Calculated properties

crystal & space group & system & theory & result & experiment \\
\hline
Cs$_2$ThNi$_6$P$_6$ & I4/mmm & - & r2SCAN meta-GGA & shear modulus μ 36 GPa; E-modulus 90 GPa & - \\
Nd$_4$Cd$_{15}$S$_{21}$ & P31m & - & Meep, on r2SCAN with the gap of HSE06 & wire-grid PER at 193 nm 39.6 dB; TM transmittance of the wire-grid polarizer at 193 nm 26 % & - \\
Br4 Cs1 Mo1 & P2₁/c & - & r2SCAN meta-GGA & bulk modulus B 10 GPa & - \\
CdSiO3 & P21/c & - & r2SCAN meta-GGA & total magnetic moment per atom 0.00 μB/atom & - \\
MgGa(CN$_2$)$_2$(OH) & P1 & - & r2SCANh & volume per atom 12.5 Å3/atom & - \\
NOF & Pnma & (301) surface & r2SCAN+rVV10 & surface energy 0.15 J m⁻² & - \\
Na3Ag2AuS3 & Cmcm & - & r2SCAN meta-GGA & static relative permittivity 7.0 & - \\
lithium tungstate & P2/c & - & HSE06 hybrid DFT & calculated bandgap energy 4.87 eV & Li2WO4 (R-3): optical gap = 4.1 eV (direct-transition Tauc fit, Kubelka-Munk Tauc plot) \\
strontium aluminate & C2 & - & HSE06 hybrid DFT & calculated E$_g$^dir 6.05 eV; bandgap calculated with spin–orbit coupling (SOC) 5.90 eV & SrAl2O4 (P21): band gap = 6.5 eV \\
(101)-oriented YAlO surface & P4/nmm & - & r2SCAN meta-GGA & work function 2.63 eV & - \\
(110)-oriented cubic zinc sulfide surface & - & - & r2SCAN+rVV10 & IP 6.31 eV & ionisation energy = 7.5 eV ((110) face, photoemission) \\
(110)-oriented Cs$_2$CrTe$_2$ surface & Ibam & - & r2SCAN meta-GGA & surface energy 0.15 J m⁻² & - \\
Sc2B2C & R-3m & - & r2SCAN meta-GGA & shear modulus μ 144 GPa; E-modulus 337 GPa & - \\
MoReB & Fmmm & - & r2SCAN meta-GGA & calculated bandgap energy 0.00 eV & - \\
Tm$_5$Pb$_3$Ge & C2/m & - & anisotropic Eliashberg theory in r2SCAN & T$_c$ (anisotropic Eliashberg, r2SCAN) 0.0 K & - \\
GeWO$_4$ & P$\bar{4}$2$_1$m & - & r2SCANh & volume per atom 10.2 Å3/atom & - \\